WC gives the Pd-Pt-Ni compound PdPtNi6 (P4/mmm) a magnetization M of 0.60 μB per atom.
vdW-DF-cx gives LiGaO2 (Cmmm) a ΔEf of -2.07 eV per atom.
PBE+D3(BJ) predicts that PtHfSe2Te2 (Pm) (-4.5% (100) biaxial strain) has a N(E) within ~0.2 eV of EF of 0.335 states/eV per atom, an E(ε) − E(0) of 31.20 meV per atom and an average in-plane normal stress (+ tensile, − compressive) of -4.484 GPa.
r2SCAN meta-GGA gives SnSi3O8 (C2/m) (ε_biax = -3% in the (010) plane, all other strains zero) a mh* (harmonic average over directions) of 1.257 m0 and an average in-plane normal stress (+ tensile, − compressive) of -21.73 GPa.
r2SCAN+rVV10 gives CsCl-type AlPt an incompressibility of 210 GPa.
PET-MAD-S 1.6 (machine-learned potential) gives bcc Pt an energy relative to hcp of 39.66 meV per atom.
r2SCAN meta-GGA predicts that the barium calcium hafnium oxide BaCaHf2O6 (P4/mmm) has a calculated E_gap of 4.24 eV.
TPSS gives B2AlP2As (P3m1) (+1.2% [0001] uniaxial strain) an E(ε) − E(0) of 1.856 meV per atom and a uniaxial stress (tension positive) of 3.265 GPa.
PBE+D3(BJ) predicts that RbGeBr2I (P4/mmm) has a ΔEf of -1.23 eV per atom.
DFT (PBE) gives Al3As2Bi (P3m1) a ΔEf of -0.24 eV per atom.
DFT (PBE) gives the Ti-Ga-Pb compound Ti6GaPb (P-6m2) (external pressure of 8 GPa) (remark: doubtful) a N(E) within ~0.2 eV of EF of 0.790 states/eV per atom.
DFT (PBEsol) gives the barium strontium niobium oxide BaSrNb2O6 (P4/mmm) (remark: doubtful: it includes the strain energy of another functional's geometry) a ΔEf of -2.94 eV per atom.
PET-OMat-S (machine-learned potential) predicts that the Ni-Cu compound Ni3Cu4 (C2/m) (+0.5% [010] uniaxial strain) has an E(ε) − E(0) of 0.162 meV per atom and a uniaxial stress (tension positive) of 0.882 GPa.
PET-OMat-S (machine-learned potential) predicts that the Hf-Ru-Co-Ni compound HfRuCoNi (F-43m) has a C11 of 162.8 GPa, a C12 of 181.5 GPa and a C44 of 77.57 GPa.
Measurements on FeNi3 (Pm-3m) find a volume of 11.14 Å³/atom (diffraction). r2SCAN meta-GGA gives awaruite (FeNi3) a volume of 10.8 Å3/atom.
r2SCAN meta-GGA predicts that the yttrium ruthenium phosphide YRu2P2 (I4/mmm) (-1% [001] uniaxial strain) has a calculated E_gap of 0.00 eV.